First-principles data

MACE-MPA-0 (machine-learned potential) run on cubic Sr2FeH6 [Fm-3m] finished: volume = 11.3 Å³/atom
PET-OMat-S (machine-learned potential) run on tetragonal Sr3HfMn2O9 [P4mm], (001) biaxial strain, ε = -0.75% (remark: doubtful) finished: volume = 12.5 Å³/atom
PBE run on LiTiO2 [I41/amd] finished: volume = 8.8 Å³/atom
GFN1-xTB (tight binding) run on rhombohedral ordered Ge0.4Si0.6 [R3m], (0001) biaxial strain, ε = +1.2% finished: volume = 23.2 Å³/atom
PBEsol run on TaNb3N4 [Imm2], -1.2% biaxial strain in the (001) plane finished: volume = 10.3 Å³/atom
r2SCAN+rVV10 run on LaFe4P12 [Im-3], +2.25% biaxial strain in the (001) plane finished: volume = 14.4 Å³/atom [experiment: unstrained LaFe4P12 (Im-3): volume 14.13 Å³/atom (diffraction)]
PET-OMat-S (machine-learned potential) run on HfSi5C5Sn [P3m1], at 15 GPa finished: volume = 12.1 Å³/atom
LAK run on Ni6AuCu2Sn3 [P-3m1] finished: volume = 14.2 Å³/atom
GFN1-xTB (tight binding) run on rhombohedral ordered Ge0.2Si0.8 [R3m] finished: volume = 22.4 Å³/atom
PBEsol run on AuAg7InGa [Pm] finished: volume = 17.2 Å³/atom
PET-OMat-S (machine-learned potential) run on monoclinic AgZn2GaO4 [P2/m], at 4 GPa finished: volume = 11.5 Å³/atom
PBEsol+U run on cubic CaCo2O4 [Fd-3m] finished: volume = 10.6 Å³/atom